DFT results

Crystal  Symmetry  System  expt.  Functional  Remark  Result
Al3Zn  Pm-3m  Ni substituting for Al, 1 in 24  -  PET-OMat-S (machine-learned potential)  -  substitutional energy -0.76 eV
InGaPSb  P3m1  -  -  PBEsol  -  mean density of states in a window of roughly ±0.2 eV centred on EF 0.176 states/eV per atom
orthorhombic iron tetraboride  -  (010) surface, d_slab = 7.9 Å  -  PBEsol  -  magnetic moment per atom 0.05 Bohr magnetons per atom
Nb3VC2N2  P-6m2  -  -  PBE  -  mean density of states in a window of roughly ±0.2 eV centred on EF 0.503 states/eV per atom
WMoS2Se2  P-6m2  neutral native S interstitial, 24-atom simulation cell, with respect to the elemental phases  -  LAK  doubtful: it includes the strain energy of another functional's geometry  E_form 4.51 eV
LiH2OBr  Cmcm  neutral O interstitial, 40-atom cell  -  PBEsol  -  greatest distance moved by any host atom 0.539 Å
CdZnTe2  R3m  neutral Te vacancy defect (next to 1 Cd and 3 Zn), 28-site supercell  -  r2SCAN  -  mean outward NN displacement Δr around the defect -0.002 Å; greatest distance moved by any host atom 1.415 Å
tantalum  -  (111) slab, film thickness ~10 Å  -  PBE  -  work function 3.83 eV
Cd3ZnS4  Pmm2  -  -  PET-OMat-S+D3(BJ) (machine-learned potential)  -  modulus of rigidity (Hill average) 19.55 GPa; E_Hill 53.06 GPa
oP10-chromium tetraboride  -  substitutional S on the B site (4-fold site), 6.25% S doping  -  r2SCAN  -  mean density of states in a window of roughly ±0.4 eV centred on EF 0.234 states/eV per atom
Zn5S4Se  R3m  substitutional Ga on the Zn site (site 4 of 5), 1 in every 20 substituted  -  PBEsol  -  lattice parameter a 3.834 Å; lattice constant c 47.31 Å; doped-site bond distance d_avg, averaged over the 4 nearest neighbours 2.461 Å; ΔV/V (per-atom volumes) 1.163 %
germanium nitride  I-43d  -  -  HSE06@PBE  -  computed Eg 2.98 eV
theta-alumina  -  (100) surface, d_slab = 17.4 Å  bulk Al2O3 (θ, C2/m): band gap 7.4 eV  PBE0@PBE  -  computed Eg 6.77 eV
CdZnGeO4  Pmma  -  -  PBEsol  doubtful  harmonic mean of the directional hole effective masses 2.946 m_0
Hf3S4Se2  -  free-standing 2D crystal  -  BLYP  -  ionization potential 5.72 eV
NaO3Br  P213  -  volume 15.09 Å³/atom (diffraction)  MACE-MPA-0 (machine-learned potential)  -  cell volume per atom 16.0 Å³/atom